DFT results

According to r2SCAN+rVV10, orthorhombic CsHoZnTe3 (Cmcm) has a V/N of 35 Å³ per atom. Measurements on it find a volume of 35.31 Å³/atom (153 K, diffraction).
According to DFT (LDA), CdCl2-type CoCl2 (R-3m) has a V/N of 18 Å³ per atom. As measured, CoCl2 (R-3m) has a volume of 21.09 Å³/atom (diffraction).
At the vdW-DF2 level, kesterite CZGS shows a V/N of 21 Å³ per atom.
At the rVV10 level, L10 NbIr shows a V/N of 17 Å³ per atom. Experiment gives NbIr (P4/mmm) a volume of 15.67 Å³/atom (diffraction).
At the PET-OMATPES (a learned potential that was trained on r2SCAN), at its own relaxed structure and not DFT's level, L21 Ni2VGa shows a V/N of 12 Å³ per atom. Experiment gives it a volume of 12.23 Å³/atom (diffraction).
According to DFT-PBEsol, LuCoC2 (Amm2) has a V/N of 11 Å³ per atom.
According to r2SCAN0, trigonal titanium(II) bromide (P-3m1) has a V/N of 29 Å³ per atom.
At the rev-vdW-DF2 level, CsCl-type ZrIr shows a V/N of 18 Å³ per atom. Experimentally, it has a volume of 18.26 Å³/atom (diffraction).
According to r2SCAN+rVV10, YNiC2 (Amm2) has a V/N of 12 Å³ per atom.
According to PBE+D3, monoclinic RbPb2Cl5 (P21/c) has a V/N of 28 Å³ per atom.
According to vdW-DF2, vanadium aluminium carbide MAX phase (P63/mmc) has a V/N of 13 Å³ per atom.
According to r2SCAN+D3, bcc caesium has a V/N of 120 Å³ per atom. Experiment gives it a volume of 111.66 Å³/atom (78 K, diffraction).
At the B3LYP level, monoclinic zirconium triselenide (P21/m) (remark: it relaxed far from the starting structure) shows a V/N of 38 Å³ per atom. As measured, ZrSe3 (P21/m) has a volume of 23.89 Å³/atom (diffraction).
At the DFT (r2SCAN) level, cubic Tl3TaS4 (I-43m) shows a V/N of 29 Å³ per atom. Experimentally, it has a volume of 28.20 Å³/atom (diffraction).
According to vdW-DF2, ZrSiO4 (I41/amd) has a V/N of 12 Å³ per atom. Measurements on it find a volume of 10.94 Å³/atom (diffraction).
According to optB88-vdW, triclinic thallium antimony disulfide has a V/N of 28 Å³ per atom. Experimentally, it has a volume of 26.66 Å³/atom (diffraction).